Simulation summary

TiSn2HfO8 [P-1]
functional: LDA+U
mean electron effective mass: 0.66 m_e

Sn<sub>3</sub>PbGe<sub>4</sub>Si<sub>4</sub> [Cm], -1% axial strain in the [010] direction
functional: r2SCAN
energy relative to the unstrained cell: 0.963 meV/atom
uniaxial stress, positive in tension: -1.113 GPa

rock-salt lead monotelluride
functional: RPBE
volume: 36.6 Å³/atom
experiment: volume = 33.60 Å³/atom (diffraction)

SbTaCl<sub>8</sub> [P2]
functional: PET-OMAD-S+D3(BJ) (machine-learned potential)
lowest optical phonon at the zone centre (negative if imaginary): 22.32 cm⁻¹

HfTi<sub>2</sub>MoN<sub>4</sub> [P4/mmm]
functional: PBEsol
density of states within about 0.2 eV of the Fermi level: 0.488 states/eV per atom

beta-niobium subnitride
functional: PBEsol
volume: 13.2 Å³/atom

Ta<sub>2</sub>TiC<sub>3</sub> [Immm]
functional: r2SCAN
volume: 10.8 Å³/atom

SrGa<sub>4</sub> [I4/mmm]
functional: LDA
calculated band gap: 0.00 eV

MnZn<sub>3</sub>SeTe<sub>3</sub> [Amm2], 2 GPa
functional: PBEsol
longest distance from Te to its first shell of neighbours: 2.655 Å
change in volume: -3.470 %

cubic LaTiO3 [Pm-3m]
functional: r2SCAN
density of states within about 0.2 eV of the Fermi level: 0.414 states/eV per atom

KNaNiF<sub>4</sub> [Fmm2]
functional: r2SCAN
volume: 13.8 Å³/atom

zirconium(III) nitride [P6<sub>3</sub>/mmc], -3% equibiaxial strain in (0001)
functional: r2SCAN
density of states within about 0.2 eV of the Fermi level: 0.290 states/eV per atom
energy relative to the unstrained cell: 42.50 meV/atom
mean in-plane stress, positive in tension: -19.08 GPa